Formula & Space group & System & expt. & Functional & Remark & Result \\
\hline
hexagonal Y$_2$O$_3$ & P$\bar{3}$m1 & (0001)-plane biaxial strain: +0.5% & - & revPBE & - & mean electron effective mass 0.81 m_e \\
InLiO$_2$ & I4$_1$/amd & - & - & PET-OMAD-S (machine-learned potential) & - & lowest optical phonon at the zone centre (negative if imaginary) 137.5 cm⁻¹ \\
SbRuO3 & P4mm & - & - & PET-OMat-S (machine-learned potential) & - & volume 13 Å³/atom \\
33R-SiC & R3m & - & band gap = 3.0 eV (33R, 4.2 K) & LDA & - & calculated band gap 1.9 eV \\
CrSi$_2$ & P6$_4$22 & uniaxial [0001] strain of +2.4% & CrSi2 (P6222): highest zone-centre phonon = 456 cm⁻¹ (the highest Raman-active mode, at 295 K, by Raman spectroscopy, on a single crystal) & PBE & without LO-TO splitting & highest zone-center phonon frequency 451 cm-1 \\
rock-salt KCl & Fm$\bar{3}$m & - & highest zone-centre phonon = 145.4 cm⁻¹ & LDA & without LO-TO splitting & highest zone-center phonon frequency 163 cm-1 \\
w-BN & P63mc & +2.4% biaxial strain in the (0001) plane, other dimensions held & unstrained BN (hexagonal, P63/mmc): highest zone-centre phonon = 1370 cm⁻¹ (Lorentz oscillator parameters from literature infrared data) & revPBE+D3 & without LO-TO splitting & highest zone-center phonon frequency 1091 cm-1 \\
B2 PtTi & Pm-3m & - & - & EAM (force field) & - & shear modulus (Hill average) 27.62 GPa; Young's modulus (Hill average) 78.60 GPa; elastic constant C11 173.5 GPa; elastic constant C12 167.7 GPa; elastic constant C44 78.65 GPa; Poisson's ratio (Hill average) 0.423 \\
Ti2NbN3 & Cmmm & - & - & MACE-MPA-0 (machine-learned potential) & - & bulk modulus 266 GPa \\
ZnTe & F$\bar{4}$3m & (001)-plane biaxial strain: +2.4% & - & LDA & - & energy relative to the unstrained cell 5.707 meV/atom \\
ordered Sn$_{1.5}$Si$_{1.5}$Pb$_2$ & Cm & - & - & r²SCAN+rVV10 & - & density of states within about 0.2 eV of the Fermi level 0.128 states/eV per atom \\
ordered Mg$_{0.5}$Cd$_{0.25}$Zn$_{0.25}$O & Pm & - & - & r2SCAN & - & mean electron effective mass 0.28 m_e \\
ZrN & P6$_3$/mmc & (0001)-plane biaxial strain: -1% & - & PBE & - & lowest optical phonon at the zone centre (negative if imaginary) 174.5 cm⁻¹ \\
Si5C3Ge2 & I-4m2 & - & - & r2SCAN & - & lattice constant a 3.361 Å; lattice constant c 24.67 Å; density 3.835 g/cm³; mean distance to the nearest neighbour 2.028 Å; shortest distance from Ge to its first shell of neighbours 2.291 Å; longest distance from Ge to its first shell of neighbours 2.295 Å \\
BaMgSeTe & R3m & - & - & GW (G0W0 from PBE) & - & calculated band gap 2.7 eV \\
ordered Hf$_{0.5}$Ti$_{0.5}$O$_2$ & Cmmm & cell parameters taken from GeTiO$_4$ & - & PBE & - & lowest optical phonon at the zone centre (negative if imaginary) -120.4 cm⁻¹ \\